{"compound": "Zn4Cd2SeTe5", "space_group": "P3m1", "method": "PET-OMAD-S (machine-learned potential)", "volume [Å³ per atom]": 29.0}
{"compound": "RuHfZr4", "space_group": "P4/mmm", "method": "r2SCAN+rVV10", "volume [Å³ per atom]": 20.9}
{"compound": "HfSe2 (hafnium diselenide)", "space_group": "R-3m", "system": "at 4 GPa", "method": "r2SCAN+D3(BJ)", "volume [Å³ per atom]": 23.4}
{"compound": "EuGe2-type barium disilicide", "system": "at 2 GPa", "method": "DFT (r2SCAN)", "volume [Å³ per atom]": 24.7, "observed": "BaSi2 (P-3m1) at ambient pressure: volume = 25.20 Å³/atom (diffraction)"}
{"compound": "ordered In0.75Ga0.25Se0.5S0.5", "space_group": "R3m", "system": "-1% biaxial strain in the (0001) plane", "method": "rev-vdW-DF2", "volume [Å³ per atom]": 26.6}
{"compound": "ScBi2S4Br", "space_group": "C2/m", "method": "PET-MAD-S 1.6 (machine-learned potential)", "volume [Å³ per atom]": 25.0}
{"compound": "Al4CuPtRh2", "space_group": "C222", "method": "MACE-MPA-0 (machine-learned potential)", "volume [Å³ per atom]": 13.9}
{"compound": "Al5Hf3B", "space_group": "R32", "method": "hybrid DFT (HSE06)", "volume [Å³ per atom]": 16.3}
{"compound": "ZnTe (zinc telluride)", "space_group": "P63/mmc", "method": "r2SCAN+SOC", "volume [Å³ per atom]": 23.8, "observed": "ZnTe (F-43m): volume = 28.08 Å³/atom (diffraction)"}
{"compound": "Cs4Na2PAs", "space_group": "P-6m2", "method": "r2SCAN+SOC", "volume [Å³ per atom]": 39.8}
{"compound": "PdHf2Si2", "space_group": "Immm", "system": "at 4.5 GPa", "method": "hybrid DFT (HSE06)", "volume [Å³ per atom]": 16.1}
{"compound": "β-divanadium nitride", "space_group": "P-31m", "method": "DFT (r2SCAN)", "volume [Å³ per atom]": 10.3}
{"compound": "HgCu2SiSeTe3", "space_group": "Cm", "method": "hybrid DFT (HSE06)", "volume [Å³ per atom]": 26.8}
{"compound": "bismuthinite (bismuth(III) sulfide)", "space_group": "Pnma", "method": "DFT (LDA)", "volume [Å³ per atom]": 24.0, "observed": "volume = 24.91 Å³/atom (diffraction)"}
{"compound": "MgHfN2", "space_group": "P3m1", "method": "hybrid DFT (HSE06)", "volume [Å³ per atom]": 12.4}
{"compound": "Ba2AsPS6", "space_group": "R3", "method": "MACE-MPA-0+D3(BJ) (machine-learned potential)", "remark": "doubtful", "volume [Å³ per atom]": 26.5}
{"compound": "Sc3InO6", "space_group": "R-3", "method": "AM05", "volume [Å³ per atom]": 12.3}
{"compound": "orthorhombic cadmium orthostannate", "system": "-2.4% biaxial strain in the (100) plane", "method": "MACE-MPA-0 (machine-learned potential)", "volume [Å³ per atom]": 12.8, "observed": "unstrained Cd2SnO4 (Pbam): volume = 12.51 Å³/atom (diffraction)"}
{"compound": "Ga2CuNiCo", "space_group": "P3m1", "method": "DFT-PBEsol", "volume [Å³ per atom]": 12.9}
{"compound": "PbSe (lead(II) selenide)", "space_group": "P3m1", "method": "rVV10", "volume [Å³ per atom]": 31.9, "observed": "PbSe (Fm-3m): volume = 28.67 Å³/atom (298 K, diffraction)"}
{"compound": "AuK2I", "space_group": "Fm-3m", "method": "SevenNet-l3i5 (machine-learned potential)", "volume [Å³ per atom]": 38.2}
{"compound": "Sn2GaCuO6", "space_group": "R3", "method": "DFT-PBEsol", "volume [Å³ per atom]": 11.3}
{"compound": "solid hydrogen peroxide (HO)", "space_group": "P41212", "system": "at 4 GPa", "method": "r2SCAN+D3(BJ)", "volume [Å³ per atom]": 6.6, "observed": "HO (P41212) at ambient pressure: volume = 8.24 Å³/atom (diffraction)"}
{"compound": "PbMnAg2S4", "space_group": "I-42m", "method": "hybrid DFT (HSE06)", "remark": "doubtful: it relaxed to a cell whose proportions differ from the given one's by over 8%", "volume [Å³ per atom]": 24.6}